Simulation summary

tetragonal AsAuCu$_2$Se$_4$ (I$\bar{4}$2m, No. 121) | MACE-MPA-0 (machine-learned potential) | bulk modulus: 52 GPa
Ca2WO5 (C2/c) | PBEsol | bulk modulus: 96 GPa
cubic CuInMg (F$\bar{4}$3m, No. 216) | HSE06 | bulk modulus: 58 GPa
trigonal IrKSe$_2$ (P$\bar{3}$m1, No. 164) | optB88-vdW | bulk modulus: 59 GPa
orthorhombic NiSi$_3$TaZr (Amm2, No. 38) | PET-OMat-S (machine-learned potential) | bulk modulus: 137 GPa
cubic sodium hexafluorotantalate (Fm$\bar{3}$m, No. 225) | PET-MAD-S 1.6 (machine-learned potential) | bulk modulus: 26 GPa; vs lab value: bulk modulus 14.47 GPa (high-pressure powder diffraction)
monoclinic Cu$_3$Sn$_4$ (C2/m, No. 12) | PET-OMat-S (machine-learned potential) | bulk modulus: 68 GPa
orthorhombic Al$_2$As$_3$Ga$_2$Sb (Cmm2, No. 35) | GFN1-xTB (tight binding) | bulk modulus: 60 GPa
hexagonal Al$_3$Ca$_3$Sn$_2$Zn (P$\bar{6}$2m, No. 189) | SevenNet-0 (machine-learned potential) | bulk modulus: 47 GPa
orthorhombic O$_8$PbSi$_2$Sn (Cmmm, No. 65) | r²SCAN | bulk modulus: 239 GPa
NaCuS (P63/mmc) | PET-OMat-S (machine-learned potential) | bulk modulus: 47 GPa
orthorhombic NbTaW (Amm2, No. 38) | SevenNet-0 (machine-learned potential) | bulk modulus: 238 GPa